Computed values

We ran DFT-r2SCAN on Pd5AgS [P4/mmm] and found that its cell volume per atom is 15 A^3/atom.

We ran DFT-r2SCAN on Si [C2/m] (+2% uniaxial strain along [100]) and found that its cell volume per atom is 21 A^3/atom. When unstrained Si (Fd-3m) is measured, the volume is 20.02 Å³/atom (diffraction).

We ran SCAN+rVV10 on Ca4ZnAl [P4/mmm] and found that its cell volume per atom is 30 A^3/atom.

When TaAl [P-6m2] is calculated with DFT-r2SCAN, the cell volume per atom is 17 A^3/atom.

We ran PET-OMat-S (machine-learned potential) on Zn3Sn [R-3m] and found that its cell volume per atom is 19 A^3/atom.

We ran PET-OMat-S (machine-learned potential) on Ga5N3P2 [R3m] and found that its cell volume per atom is 15 A^3/atom.

We ran DFT (LDA) on Mg3BN3 [P4/mmm] (-3% biaxial strain in the (001) plane) and found that its cell volume per atom is 10 A^3/atom. Experimentally, unstrained Mg3BN3 (P63/mmc) has a volume of 12.46 Å³/atom (diffraction).

We ran DFT-PBEsol on TiCu2Ni2 [I4/mmm] and found that its cell volume per atom is 12 A^3/atom.

When HgZn3S3Te [P3m1] is calculated with DFT-PBEsol, the cell volume per atom is 23 A^3/atom.

When BaSrMgAs2 [Cmc21] (at 1.5 GPa) is calculated with SG4, the cell volume per atom is 29 A^3/atom.

When BaMgAu2In2 [P-3m1] is calculated with DFT (LDA), the cell volume per atom is 24 A^3/atom.

When In3GaAlN5 [R3m] (-3% biaxial strain in the (10-10) plane) is calculated with B3LYP, the cell volume per atom is 13 A^3/atom.